{"formula": "ordered BeS0.5Se0.5", "sg": "P-4m2, no. 115", "case": "at 2 GPa", "xc": "PET-OMat-S (machine-learned potential)", "lattice thermal conductivity at 300 K, averaged over x, y and z [W m⁻¹ K⁻¹]": 88.95, "basal-plane (⊥ c) lattice thermal conductivity at T = 300 K [W m⁻¹ K⁻¹]": 97.39, "phonon thermal conductivity along the c-axis at 300 K [W m⁻¹ K⁻¹]": 72.09, "mean phonon thermal conductivity κph at 300 K, excluding phonon-isotope scattering [W m⁻¹ K⁻¹]": 125.6}
{"formula": "LuAlO3 (lutetium orthoaluminate)", "sg": "R3c, no. 161", "experiment": "LuAlO3 (perovskite, Pnma): thermal conductivity 11 W/(m K) (298 K, undoped, average of literature values), thermal conductivity 11 W/(m K) (single crystal, 298 K, undoped, approximate average of literature data), thermal conductivity 11 W/(m K) (single crystal, undoped, approximate literature average)", "xc": "PET-OMat-S (machine-learned potential)", "lattice thermal conductivity at 300 K, averaged over x, y and z [W m⁻¹ K⁻¹]": 9.046, "basal-plane (⊥ c) lattice thermal conductivity at T = 300 K [W m⁻¹ K⁻¹]": 8.816, "phonon thermal conductivity along the c-axis at 300 K [W m⁻¹ K⁻¹]": 9.507, "mean phonon thermal conductivity κph at 300 K, excluding phonon-isotope scattering [W m⁻¹ K⁻¹]": 9.049}
{"formula": "zinc-blende strontia", "sg": "F-43m, no. 216", "experiment": "SrO (Fm-3m): thermal conductivity 10 W/(m K) (300 K)", "xc": "r²SCAN", "lattice thermal conductivity at 300 K, averaged over x, y and z [W m⁻¹ K⁻¹]": 25.52, "mean phonon thermal conductivity κph at 300 K, excluding phonon-isotope scattering [W m⁻¹ K⁻¹]": 25.71}
{"formula": "cubic boron monoarsenide", "experiment": "thermal conductivity 1500 W/(m K) (295 K, nanosecond TDTR)", "xc": "GGA-PBEsol", "lattice thermal conductivity at 300 K, averaged over x, y and z [W m⁻¹ K⁻¹]": 1225, "mean phonon thermal conductivity κph at 300 K, excluding phonon-isotope scattering [W m⁻¹ K⁻¹]": 1412}
{"formula": "Ba2AlTaO6 (barium aluminum tantalate)", "sg": "Fm-3m, no. 225", "case": "at 15 GPa", "xc": "PET-OMat-S (machine-learned potential)", "lattice thermal conductivity at 300 K, averaged over x, y and z [W m⁻¹ K⁻¹]": 13.93, "mean phonon thermal conductivity κph at 300 K, excluding phonon-isotope scattering [W m⁻¹ K⁻¹]": 14.01}
{"formula": "AuSbO4", "sg": "C2/c, no. 15", "xc": "GGA-PBEsol", "remark": "doubtful", "lattice thermal conductivity at 300 K, averaged over x, y and z [W m⁻¹ K⁻¹]": 14.48, "mean phonon thermal conductivity κph at 300 K, excluding phonon-isotope scattering [W m⁻¹ K⁻¹]": 14.52}
{"formula": "Sc2In2YN5", "sg": "R3m, no. 160", "xc": "r²SCAN", "remark": "doubtful", "lattice thermal conductivity at 300 K, averaged over x, y and z [W m⁻¹ K⁻¹]": 9.137, "phonon thermal conductivity along the c-axis at 300 K [W m⁻¹ K⁻¹]": 6.625, "mean phonon thermal conductivity κph at 300 K, excluding phonon-isotope scattering [W m⁻¹ K⁻¹]": 9.144}
{"formula": "ordered AlP0.5As0.5", "sg": "Pmc21, no. 26", "xc": "PET-OMat-S (machine-learned potential)", "lattice thermal conductivity at 300 K, averaged over x, y and z [W m⁻¹ K⁻¹]": 39.06, "mean phonon thermal conductivity κph at 300 K, excluding phonon-isotope scattering [W m⁻¹ K⁻¹]": 39.06}
{"formula": "Mg2HgZnS4", "sg": "P-4m2", "xc": "r²SCAN", "remark": "doubtful: two programs disagree under PBEsol", "lattice thermal conductivity at 300 K, averaged over x, y and z [W m⁻¹ K⁻¹]": 3.171, "basal-plane (⊥ c) lattice thermal conductivity at T = 300 K [W m⁻¹ K⁻¹]": 4.251, "phonon thermal conductivity along the c-axis at 300 K [W m⁻¹ K⁻¹]": 1.012, "mean phonon thermal conductivity κph at 300 K, excluding phonon-isotope scattering [W m⁻¹ K⁻¹]": 3.277}
{"formula": "GaBP2", "sg": "R3m, no. 160", "case": "+1% biaxial strain in the (0001) plane", "xc": "PET-OMAD-S+D3(BJ) (machine-learned potential)", "lattice thermal conductivity at 300 K, averaged over x, y and z [W m⁻¹ K⁻¹]": 51.90, "basal-plane (⊥ c) lattice thermal conductivity at T = 300 K [W m⁻¹ K⁻¹]": 53.13, "phonon thermal conductivity along the c-axis at 300 K [W m⁻¹ K⁻¹]": 49.46, "mean phonon thermal conductivity κph at 300 K, excluding phonon-isotope scattering [W m⁻¹ K⁻¹]": 55.64}
{"formula": "NaKTa2S4", "sg": "P-3m1, no. 164", "xc": "r²SCAN", "lattice thermal conductivity at 300 K, averaged over x, y and z [W m⁻¹ K⁻¹]": 16.55, "basal-plane (⊥ c) lattice thermal conductivity at T = 300 K [W m⁻¹ K⁻¹]": 23.09, "phonon thermal conductivity along the c-axis at 300 K [W m⁻¹ K⁻¹]": 3.484, "mean phonon thermal conductivity κph at 300 K, excluding phonon-isotope scattering [W m⁻¹ K⁻¹]": 16.76}
{"formula": "Na2YScS4", "sg": "P-3m1", "xc": "r²SCAN", "lattice thermal conductivity at 300 K, averaged over x, y and z [W m⁻¹ K⁻¹]": 4.402, "basal-plane (⊥ c) lattice thermal conductivity at T = 300 K [W m⁻¹ K⁻¹]": 5.710, "phonon thermal conductivity along the c-axis at 300 K [W m⁻¹ K⁻¹]": 1.785, "mean phonon thermal conductivity κph at 300 K, excluding phonon-isotope scattering [W m⁻¹ K⁻¹]": 4.416}
{"formula": "ordered In0.75Ga0.25As", "sg": "Amm2, no. 38", "experiment": "In0.75Ga0.25As (alloy, F-43m): thermal conductivity 0.08 W/(cm K) (polycrystal, 300 K)", "xc": "PET-MAD-S 1.6+D3(BJ) (machine-learned potential)", "lattice thermal conductivity at 300 K, averaged over x, y and z [W m⁻¹ K⁻¹]": 15.15, "mean phonon thermal conductivity κph at 300 K, excluding phonon-isotope scattering [W m⁻¹ K⁻¹]": 15.19}
{"formula": "CdO", "sg": "I4/m", "xc": "PET-OMAD-S (machine-learned potential)", "lattice thermal conductivity at 300 K, averaged over x, y and z [W m⁻¹ K⁻¹]": 3.058, "basal-plane (⊥ c) lattice thermal conductivity at T = 300 K [W m⁻¹ K⁻¹]": 2.749, "phonon thermal conductivity along the c-axis at 300 K [W m⁻¹ K⁻¹]": 3.677, "mean phonon thermal conductivity κph at 300 K, excluding phonon-isotope scattering [W m⁻¹ K⁻¹]": 3.094}
{"formula": "rock-salt zinc(II) oxide", "experiment": "ZnO (wurtzite, P63mc): thermal conductivity 60 W/(m K) (300 K)", "xc": "GGA-PBEsol", "remark": "doubtful: two programs disagree under PBEsol", "lattice thermal conductivity at 300 K, averaged over x, y and z [W m⁻¹ K⁻¹]": 9.612, "mean phonon thermal conductivity κph at 300 K, excluding phonon-isotope scattering [W m⁻¹ K⁻¹]": 9.737}
{"formula": "2H-SnS2", "sg": "P-3m1", "experiment": "SnS2 (P-3m1): thermal conductivity 3.45 W/(m K) (nanostructure, 16 nm, in the basal plane, 295 K, microfabricated thermoelectric measurement platform)", "xc": "r2SCAN+D3(BJ)", "remark": "doubtful: two programs disagree under rVV10", "lattice thermal conductivity at 300 K, averaged over x, y and z [W m⁻¹ K⁻¹]": 11.67, "phonon thermal conductivity along the c-axis at 300 K [W m⁻¹ K⁻¹]": 2.237, "mean phonon thermal conductivity κph at 300 K, excluding phonon-isotope scattering [W m⁻¹ K⁻¹]": 11.92}